Simulation summary

According to hybrid DFT (HSE06), ilmenite-type magnesium metagermanate [R-3] has a theoretical least direct gap of 5.75 eV and a theoretical band gap with spin-orbit coupling of 5.63 eV. In the lab, MgGeO3 (Pbca) shows an optical gap of 5.68 eV (polycrystal, 295 K, diffuse reflectance).
According to hybrid DFT (HSE06), ordered Mg0.75Hg0.25Te [I-42m] has a theoretical least direct gap of 2.30 eV.